Computed values

Calculations on CaHfN2 [P4/nmm] with B3PW91 yield an average volume per atom of 15.7 Å³/atom.

With optB88-vdW, we obtain for Ba2BiSb2 [Immm, orthorhombic] an average volume per atom of 38.7 Å³/atom. Measurements on it find a volume of 36.55 Å³/atom (293 K, diffraction).

With r2SCAN+SOC, we obtain for RbGeSbI6 [P312, trigonal] an average volume per atom of 47.1 Å³/atom.

With mBEEF, we obtain for BaIn2 [Imma, orthorhombic] (+1.5% (001) biaxial strain) an average volume per atom of 33.3 Å³/atom.